{"compound": "orthorhombic lutetium copper strontium selenide (LuCuSrSe3)", "space_group": "Cmcm", "method": "PET-OMat-S (machine-learned potential)", "formation energy [eV/atom]": -1.53}
{"compound": "Nb6SeS3", "space_group": "Amm2", "method": "MS-B86bl", "remark": "doubtful: it includes the strain energy of another functional's geometry", "formation energy [eV/atom]": -0.66}
{"compound": "tetragonal lead zinc oxide (PbZnO2)", "space_group": "P4mm", "system": "free-standing 2D crystal, 1 layer", "method": "LDA", "formation energy [eV/atom]": -1.20}
{"compound": "KCaSbI6", "space_group": "P312", "method": "r²SCAN", "formation energy [eV/atom]": -1.32}
{"compound": "monoclinic Au3Ag2In2 intermetallic", "space_group": "C2/m", "method": "PET-MAD-S 1.6 (machine-learned potential)", "formation energy [eV/atom]": -0.10}
{"compound": "cubic GdNi4In intermetallic", "space_group": "F-43m", "method": "r²SCAN", "formation energy [eV/atom]": -0.34}
{"compound": "tetragonal silver gold vanadium sulfide (Ag2AuVS4)", "space_group": "I-42m", "method": "HSE06", "remark": "doubtful: it includes the strain energy of another functional's geometry", "formation energy [eV/atom]": -0.36}
{"compound": "trigonal Sn3S5Se", "space_group": "P31m", "system": "free-standing 2D crystal, 1 layer", "method": "rVV10", "formation energy [eV/atom]": -0.37}
{"compound": "orthorhombic yttrium silver silicide (YAgSi)", "space_group": "Pnma", "method": "PBEsol", "formation energy [eV/atom]": -0.67}
{"compound": "monoclinic manganese silver aluminum sulfide (Mn2Ag2AlS6)", "space_group": "C2/m", "method": "PET-OMat-S (machine-learned potential)", "formation energy [eV/atom]": -0.57}
{"compound": "HfTi2VO8", "space_group": "Immm", "method": "PBEsol", "formation energy [eV/atom]": -3.00}
{"compound": "orthorhombic manganese iron cobalt germanide (Mn6Fe3Co2Ge)", "space_group": "Cmmm", "method": "optPBE-vdW", "remark": "doubtful: it includes the strain energy of another functional's geometry", "formation energy [eV/atom]": 0.04}
{"compound": "In3Al2P2As3", "space_group": "Imm2", "method": "PBEsol", "formation energy [eV/atom]": -0.29}
{"compound": "Na4Se3S", "space_group": "P3m1", "method": "PBEsol", "formation energy [eV/atom]": -0.80}
{"compound": "Mg6Rh2Pd", "space_group": "P-3m1", "method": "PBEsol", "formation energy [eV/atom]": -0.39}
{"compound": "D019 InNi3", "method": "r²SCAN", "formation energy [eV/atom]": -0.07, "measured": "formation enthalpy = -46.93 kJ/mol (298.15 K, experimental value quoted from Schmid)"}